DFT results

## Al2TeSe, sheet
DFT (PBEsol) results
remark: doubtful
ionization potential: 5.37 eV

## Pd (Fm-3m), (001) surface, 11.6 Å film
BLYP results
calculated band gap: 0.00 eV
experiment: bulk Pd (Fm-3m): band gap = 0 eV (a metal, no gap)

## MgHg2ZnS4 (Pmm2), As substituting for S (next to 4 Hg), 25% As
hybrid DFT (HSE06) results
calculated gap between filled and empty levels: 0.000 eV

## ordered SnS0.5Se0.5, 2D sheet
DFT (PBEsol) results
remark: doubtful
electron affinity: 3.50 eV

## CrF2 (P21/c), under -1.2% of biaxial strain in the (100) plane
DFT (PBEsol) results
lattice constant a: 3.584 Å
lattice constant b: 4.615 Å
lattice constant c: 5.446 Å
experiment: CrF2 (P21/c): a = 3.513, b = 4.713, c = 5.565 Å (293 K, powder XRD, on the paper's own axes)

## Cu12AlZnBi2 (P-6m2, #187)
DFT (PBEsol) results
density of states within about 0.4 eV of the Fermi level: 0.316 states/eV per atom
energy of mixing from Cu6AlBi and Cu6ZnBi in the P-6m2 structure: -0.281 meV/atom

## EuGe2-type barium disilicide, strontium substituting for barium (SrBa), substitution level 1/9
DFT (LDA) results
density of states within about 0.4 eV of the Fermi level: 0.328 states/eV per atom

## Ba2SrCaSn4O12 (I4/mmm)
DFT (LDA) results
electron effective mass: 0.21 m_e

## ordered SnS1.5Se0.5 (P3m1, #156), neutral selenium vacancy (VSe), biaxially strained by +1% in the (0001) plane, cell of 24 atoms
PBE+D3(BJ) results
mean outward shift of the defect site's first shell of neighbours: 0.016 Å
largest shift of a host atom: 0.588 Å

## Nb6O3Si2C (C2)
DFT (r2SCAN) results
remark: doubtful: the cell and its end members may not have kept one structure
energy of mixing from Nb2OC and Nb2OSi in the Imm2 structure: 109.5 meV/atom

## diamond cubic silicon
DFT (r2SCAN) results
longitudinal speed of sound in a polycrystal: 9.050 km/s
transverse speed of sound in a polycrystal: 5.467 km/s
elastic Debye temperature: 661.6 K
experiment: longitudinal speed of sound = 8.47 km/s, transverse speed of sound = 5420 m/s (average value), Debye temperature = 625 K (diamond, mean value)

## Bi5SbNi6 (R32, #155)
DFT (PBEsol) results
density of states within about 0.4 eV of the Fermi level: 0.613 states/eV per atom
energy of mixing from BiNi and SbNi in the P63/mmc structure: 2.828 meV/atom